According to r2SCAN, Sc4Au3In (space group R-3m) has a softest optical mode frequency at q = 0 (negative if unstable) of 20.61 cm^-1. According to PBEsol, TaV$_{2}$N$_{3}$ (space group R32) has a V/N of 9.2 Å³ per atom. According to r2SCAN+rVV10, rhombohedral boron nitride (+2% strain along [11-20], no Poisson relaxation) has a theoretical lowest direct bandgap of 5.297 eV. Measurements on BN (hexagonal (h-BN), P63/mmc) find a smallest direct gap of 6.4 eV (film, 300 K, photocurrent spectroscopy). At the r2SCAN-L level, IrPd$_{3}$In$_{4}$ (space group P4/mmm) shows a theoretical band gap of 0.00 eV. According to PBEsol, SrRuO$_{4}$F (space group C2/m) (remark: without LO-TO splitting) has a highest optical phonon frequency at Γ of 921 cm^-1. According to HSE06, vanadium dioxyfluoride (VO$_{2}$F) (space group Imma) (fixed TaO$_{2}$F cell) has a theoretical lowest direct bandgap of 1.115 eV. At the GW (G0W0 from PBEsol) level, Cu$_{2}$InGaS$_{4}$ (space group I-4) (fixed Cu$_{2}$InGaSe$_{4}$ cell) shows a theoretical lowest direct bandgap of 2.453 eV. At the PBEsol level, Zn2AuCu (space group P4/mmm) (on the lattice of Pt2AuCu) shows a ρλ perpendicular to the c-axis of 7.946 10⁻¹⁶ Ω m² and a ρλ along the c-axis of 8.944 10⁻¹⁶ Ω m².